{"compound": "Pb₃ZrTi₂O₉", "space_group": "No. 25", "method": "G0W0 with spin-orbit coupling", "computed bandgap energy [eV]": 3.70}
{"compound": "Ag₃Bi₈S₁₃", "space_group": "No. 12", "method": "r2SCAN+rVV10", "density ρ [g cm⁻³]": 6.95, "energy above the lowest-energy combination of other phases [meV atom⁻¹]": 38, "cohesive energy [eV per atom]": 3.27, "total density of states (TDOS) at EF [per eV per atom]": 0.14}
{"compound": "CdAlSbTe", "space_group": "No. 31", "method": "r2SCAN+rVV10", "volume per atom [Å3/atom]": 31.6}
{"compound": "Lu₃Ni₂Ga₄", "space_group": "No. 174", "system": "(112̄0) surface, spin-unpolarized", "method": "r2SCAN", "specific surface energy [J/m²]": 1.52}
{"compound": "CuAl₅S₈ thiospinel", "method": "r2SCAN", "density ρ [g cm⁻³]": 3.06, "energy above the lowest-energy combination of other phases [meV atom⁻¹]": -12, "cohesive energy [eV per atom]": 4.43, "experiment": "Cu0.5Al2.5S4 (alloy, spinel, Fd-3m): density 3.06 g/cm³ (X-ray density)"}
{"compound": "BaGe2O5", "space_group": "Cmce", "method": "HSE06", "volume per atom [Å3/atom]": 12.3}
{"compound": "Zr3O3N2", "space_group": "Cmcm", "system": "start: r²SCAN", "method": "GW (G0W0@r2SCAN)", "computed bandgap energy [eV]": 4.35}
{"compound": "hexagonal perovskite Ba₅Nb₄O₁₅", "method": "HSE06", "computed smallest direct band-gap energy Eg,dir [eV]": 4.26, "density ρ [g cm⁻³]": 6.28, "energy above the lowest-energy combination of other phases [meV atom⁻¹]": -21, "experiment": "smallest direct gap 3.9 eV (powder, diffuse reflectance)"}
{"compound": "Bi4Ir6O19", "space_group": "I23", "method": "r2SCAN", "bulk modulus B [GPa]": 116}
{"compound": "La₇Bi₃N₂", "space_group": "No. 139", "method": "r2SCAN+rVV10", "volume per atom [Å3/atom]": 28.6}
{"compound": "CaSb₂Te₄", "space_group": "No. 166", "method": "r2SCAN", "volume per atom [Å3/atom]": 34.1}
{"compound": "ZnSn₂O₅", "space_group": "No. 63", "system": "Cu-for-Zn substitution", "method": "the study of a defect (r2SCAN, against HSE06's band edges)", "formation energy of the defect with the Fermi level at mid-gap, under growth conditions that favour it [eV]": 0.15, "defect formation energy at mid-gap on the lowest-energy site under the most favorable growth conditions [eV]": 0.15}
{"compound": "YNi₂₇Si₂₆", "space_group": "No. 221", "system": "(111) surface, spin-unpolarized", "method": "r2SCAN", "specific surface energy [J/m²]": 0.39}
{"compound": "NdGaTe₂", "space_group": "No. 26", "system": "(021) surface", "method": "r2SCAN+rVV10", "specific surface energy [J/m²]": 0.59}
{"compound": "Li₂FePd₃", "space_group": "No. 65", "method": "r2SCAN", "enthalpy of formation [eV per atom]": -0.33}
{"compound": "HfNbGe", "space_group": "No. 139", "system": "(114) surface", "method": "PBEsol", "specific surface energy [J/m²]": 2.26}